Calculated properties

| formula | space group | system | functional | remark | result | measured |
|---|---|---|---|---|---|---|
| Ca2GaAl2 | C2/m | Zn substituting for Ga, 1 in 6 | HSE | - | substitution energy E_sub 0.56 eV | - |
| Cd3Zn4O7 | Cm | Cu substituting for Zn (site 3 of 4), 1 in 12 | DFT-LDA | doubtful | total magnetization of the cell 0.000 Bohr magnetons; highest spin magnetic moment among all atomic sites 0.000 Bohr magnetons | - |
| In7P6Sb | P1 | neutral Sb interstitial, 28-atom cell, from the pure elements | r²SCAN | doubtful | E_f 3.45 eV | - |
| Hf3Ni2Si4 | C2/m | - | HSE | - | DOS within ~0.4 eV of EF 0.263 states/eV per atom | - |
| SrNi4In2 | I4/mcm | (101) surface, 11.0 Å film | r²SCAN+rVV10 | - | DOS within ~0.2 eV of EF 0.810 states/eV per atom | - |
| Mn2CuAs2O8(001) slab | P-1 | film 18.5 angstroms in thickness | r²SCAN+rVV10 | - | VBM depth below vacuum 5.76 eV | - |
| K3Mn2O8 | R-3m | - | DFT-LDA | - | DOS within ~0.4 eV of EF 0.515 states/eV per atom; DOS spin polarization near EF 40.91 %; highest spin magnetic moment among all atomic sites 0.365 Bohr magnetons | - |
| Ca2ZnSn | P4/mmm | neutral antisite calcium on the tin sublattice (Ca_Sn), 32-atom host supercell, chemical potentials taken from the elemental phases | optB88-vdW | doubtful: it includes the strain energy of another functional's geometry | E_f 1.67 eV | - |
| wurtz-stannite Cu2HgSiS4 | - | mercury-site tellurium (Te_Hg), 1-in-4 replacement | MS-B86bl | doubtful: it includes the strain energy of another functional's geometry | substitution energy E_sub 1.78 eV | - |
| y-Y2Si2O7 | - | silicon-site niobium (Nb_Si) (site 2 of 2), 1-in-8 replacement | AM05 | - | total magnetization of the cell 1 Bohr magnetons; highest spin magnetic moment among all atomic sites 0.599 Bohr magnetons | - |
| Ca2MgWN4 | Pmn21 | (110) surface, 9.5 Å film | HISS | - | computed band-gap energy 3.29 eV | - |
| Mg2NF(110) slab | I41/amd | film 5.9 angstroms in thickness | r²SCAN | - | computed band-gap energy 1.12 eV | - |
| Ti2V2GeSi | P4mm | neutral antisite germanium on the titanium sublattice (Ge_Ti) (next to 4 Ge and 1 Si), 24-atom host supercell, chemical potentials taken from the elemental phases | vdW-DF3-opt2 | - | E_f 3.44 eV | - |
| Sc5Pd2Au | I4/mcm | neutral antisite scandium on the gold sublattice (Sc_Au), 32-site supercell | HSE | - | DOS within ~0.4 eV of EF 0.734 states/eV per atom | - |
| In2TeMoO8 | Cmmm | - | GGA-PBEsol | - | bulk modulus 156 GPa | - |
| MgPt2Si2(010) slab | C2/m | film 6.8 angstroms in thickness | EV93 | - | vacuum work function 4.12 eV | - |
| ilmenite-type SnTiO3 | - | ultrathin sheet, N = 2 layers | GW (G0W0 from PBEsol) | - | computed band-gap energy 3.28 eV | bulk SnTiO3 (R-3): band gap = 1.82 eV (powder, diffuse reflectance) |
| Tl2Po | P3 | - | DFT-LDA | - | E_form -0.16 eV atom⁻¹ | - |
| Fe5CoPt2 | I4/mmm | - | GGA-PBEsol | - | a 5.203 angstrom; c 7.261 angstrom | - |
| Cr2Ag2SbS6(010) slab | C2/m | film 16.1 angstroms in thickness | r²SCAN | - | VBM depth below vacuum 5.13 eV | - |
| ZrHgS2(100) slab | C2/c | film 9.3 angstroms in thickness | BLYP | doubtful: it includes the strain energy of another functional's geometry | surface energy per unit area 0.34 J m-2 | - |
| In2NSb | Pmc21 | - | PET-OMat-S (machine-learned potential) | - | E_form 0.15 eV atom⁻¹ | - |
| Ca2Au2Zn | - | thin film exposing the (100) face, film thickness ~11 Å, plane indexed on the ordered lattice, Y replacing the outermost Ca atoms | r²SCAN | doubtful | DOS within ~0.2 eV of EF 0.584 states/eV per atom | - |
| BaPtGaSn2 | I4mm | - | HSE | - | bulk modulus 67 GPa | - |
| RhZn7 | Fm-3m | neutral antisite rhodium on the zinc sublattice (Rh_Zn) (next to 12 Zn), 32-atom supercell, Rh-rich conditions | GGA-PBEsol | - | E_f -1.31 eV | - |
| Co2PdNi | P-6m2 | - | r²SCAN | - | E_form 0.06 eV atom⁻¹ | - |
| Ag3F8 | P21/c | - | GGA-PBEsol | - | DOS within ~0.4 eV of EF 0.369 states/eV per atom | - |
| tetragonal In2S3 | - | indium-site germanium (Ge_In) (site 1 of 3), 1-in-16 replacement | r²SCAN | - | a 7.652 angstrom; c 32.62 angstrom; average bond length at the dopant site (6 nearest neighbors) 2.560 angstrom; ΔV_atom/V_atom -0.736 % | - |
| Pt3SO3 | R-3c | - | r²SCAN | - | density 11.17 g/cm³; mean NN distance 2.028 angstrom; a 8.395 angstrom; c 9.725 angstrom; average distance from O to its 3 nearest neighbors 2.022 angstrom; average distance from S to its 3 nearest neighbors 2.180 angstrom | - |
| Ta4MoSSe9 | Cm | - | r²SCAN+D3(BJ) | - | DOS within ~0.4 eV of EF 0.519 states/eV per atom | - |
| DyNi2Si2(100) slab | I4/mmm | film 3.9 angstroms in thickness | GGA-PBEsol | - | vacuum work function 4.21 eV | - |
| SrAuP | P213 | K substituting for Sr, 1 in 8 | r²SCAN | - | substitution energy E_sub 1.70 eV | - |